DFT results

Q: What does r²SCAN+U give for IrV2O6 (P42/mnm)?
A: The ρ is 7.08 g/cm³ and the electronic density of states at the Fermi level N(EF) is 0.179 per eV per atom.

Q: What does r²SCAN give for Pt3Ga5 (P63/mmc)?
A: The theoretical band gap is 0.0 eV.

When LaNbO4 (C2/c) is measured, the volume is 13.85 Å³/atom (diffraction).
Task: estimate the r²SCANh result for lanthanum niobate (P21/c).
Answer: average volume per atom 14 Å³/atom

Q: What does r²SCAN give for ScAgC (P4/mmm)?
A: The ρ is 6.25 g/cm³, the energy relative to the most stable decomposition products is 29 meV atom⁻¹ and the E_coh per atom is 5.21 eV per atom.

Task: estimate the r²SCAN result for Ge2NbO6 (R-3m) (remark: the magnetic order is undecided).
Answer: site magnetic moment (max.) 0.18 Bohr magnetons, μ_0M_s 0.05 T, spin polarization ratio at the Fermi energy (absolute value) 21 % and energy by which FM order is favored over the best competing order 1 meV per magnetic atom

Q: What does r²SCAN+rVV10 give for BeGeSb2 (I-42d)?
A: The ρ is 5.37 g/cm³, the energy relative to the most stable decomposition products is 16 meV atom⁻¹ and the E_coh per atom is 3.36 eV per atom.

Q: What does r²SCAN+rVV10 give for BiScSnO5 (P212121)?
A: The ρ is 7.35 g/cm³, the energy relative to the most stable decomposition products is 16 meV atom⁻¹ and the E_coh per atom is 5.44 eV per atom.

Task: estimate the AFQMC on cohesion (with the RPA's size correction) result for CuAuS (Cmcm).
Answer: AFQMC atomization energy per atom 3.48 eV per atom and correlation fraction of the cohesive energy (E_coh^corr/E_coh) 56 %

Task: estimate the r²SCAN result for HfRh6Zn5 (Cmmm).
Answer: E_form -0.6 eV per atom

Task: estimate the r²SCAN result for rubidium metaphosphate (P212121).
Answer: bulk modulus B0 29 GPa

Q: What does the RPA on formation and cohesion (on r²SCAN's orbitals) give for SrY2SnTe2 (P-3m1) (remark: from white Sn)?
A: The E_f (RPA) is -1.50 eV per atom.

Q: What does r²SCAN give for Hf3W2Tc4Zn (R3m)?
A: The E_form is -0.2 eV per atom.

Task: estimate the r²SCAN result for Fe4Co8Al3P (R-3m).
Answer: site magnetic moment (max.) 3.02 Bohr magnetons, μ_0M_s 1.42 T, spin polarization ratio at the Fermi energy (absolute value) 100 % and energy by which FM order is favored over the best competing order 106 meV per magnetic atom

Task: estimate the r²SCAN+rVV10 result for NiSe4 (R-3).
Answer: ρ 5.98 g/cm³, energy relative to the most stable decomposition products 132 meV atom⁻¹, E_coh per atom 3.22 eV per atom and electronic density of states at the Fermi level N(EF) 0.71 per eV per atom

Q: What does HSE06+D3 give for BCNF4 (Pnma)?
A: The theoretical band gap is 9.3 eV.

Task: estimate the r²SCAN+U result for NiGaO3 (R3m).
Answer: ρ 5.85 g/cm³, energy relative to the most stable decomposition products 166 meV atom⁻¹ and electronic density of states at the Fermi level N(EF) 0.28 per eV per atom

Task: estimate the r²SCAN result for Ga2TaO5 (Pna21).
Answer: ρ 7.05 g/cm³, energy relative to the most stable decomposition products 28 meV atom⁻¹ and E_coh per atom 5.91 eV per atom

Task: estimate the r²SCAN result for Sr2CrMn2P2O2 (I4/mmm).
Answer: average volume per atom 17 Å³/atom

Task: estimate the r²SCAN result for Sr2Fe3RuSi4 (P1).
Answer: E_form -0.4 eV per atom

Q: What does r²SCAN give for Ho4Ga2AlSi2 (C2/m)?
A: The average volume per atom is 21 Å³/atom.

Task: estimate the r²SCAN+rVV10 result for GeSb2O7 (Pnma).
Answer: E_form -1.6 eV per atom

Task: estimate the r²SCAN+rVV10 result for MgCr2ZrTe5 (Pmn21) (remark: the magnetic order is undecided).
Answer: magnetization M 0.8 μB per atom

Q: What does r²SCAN+U give for MnCrOF2 (P1)?
A: The site magnetic moment (max.) is 4.26 Bohr magnetons, the μ_0M_s is 0.00 T and the energy by which FM order is favored over the best competing order is -125 meV per magnetic atom.

Q: What does r²SCAN give for La4SbO4I (C2/m)?
A: The shear modulus of elasticity is 33 GPa and the modulus of elasticity in tension is 86 GPa.